formula, space group, method, volume [A^3/atom], experimental value
Y2Lu2As2SbBi, P2/m, r2SCAN meta-GGA, 27, -
Ti2Ru3BiAs, Cm, GGA-PBEsol, 16, -
BaO (barium oxide), No. 216, MACE-MPA-0 (machine-learned potential), 27, -
InGa₃B₄As₆Sb₂, No. 1, r2SCAN meta-GGA, 20, -
Hf₄CuZn₃, No. 123, r2SCAN+D3(BJ), 17, -
ScCoBN, P4/nmm, GGA-PBEsol, 10, -
ThZrTiO₆, No. 8, HSE06 hybrid DFT, 14, -
AlB2-type yttrium diboride, -, r2SCAN-L, 12, volume 11.98 Å³/atom (diffraction)